DFT results

[DFT (LDA)] BaIn2SnO6 [R-3]: theoretical energy band gap = 2.3 eV
[DFT (r2SCAN)] Zr3O [P6322], at 20 GPa: ΔV/V_0 = -10.84 %
[PET-OMat-S (machine-learned potential)] tetragonal Hf5AlRh4 [P4/mmm, no. 123]: lowest zone-center optical phonon frequency (negative if imaginary) = 39.03 1/cm
[DFT (PBEsol)] monoclinic YGaAl2N4 [C2/m, no. 12]: average electron effective mass = 0.44 m₀
[SevenNet-0 (machine-learned potential)] rhombohedral TlScF6 [R-3, no. 148] (remark: doubtful: it relaxed to a cell whose proportions differ from the given one's by over 8%): average volume per atom = 18 Å3/atom
[TASK] rhombohedral Sb4MnSe8 [R-3m, no. 166]: density of states within about 0.4 eV of the Fermi energy = 0.358 states/eV per atom, spin polarization around the Fermi energy = 5.79 %, maximum atom-resolved spin moment = 4.309 μ_B
[HISS] MgNi2 [Pnma], on the lattice of MgPd2: net spin moment = 0.6 μ_B/atom
[DFT (r2SCAN)] cubic TaRhCu4 [F-43m, no. 216]: VRH Poisson's ratio = 0.320, isotropic aggregate V_P = 5.313 km s⁻¹, v_t (polycrystal) = 2.731 km s⁻¹, Debye temperature Θ_D from the average sound velocity = 391.7 K
[r2SCAN+SOC] orthorhombic HfTa3SiC2 [Cmcm, no. 63]: density of states within about 0.4 eV of the Fermi energy = 0.335 states/eV per atom
[PET-OMat-S (machine-learned potential)] scheelite LuVO4, uniaxial strain ε = +1.6% along [100]: average volume per atom = 12 Å3/atom [measured: unstrained LuVO4 (I41/amd): volume = 12.80 Å³/atom (298 K, diffraction)]
[DFT (PBEsol)] cubic PtTaF6 [Fm-3m, no. 225]: formation enthalpy = -2.1 eV/atom
[hybrid DFT (HSE06)] monoclinic Cd4ZnHgSe5Te [Cm, no. 8], uniaxial strain ε = +3% along [001]: longest Hg bond length in the first coordination shell = 2.791 Å, average lateral strain = -1.068 %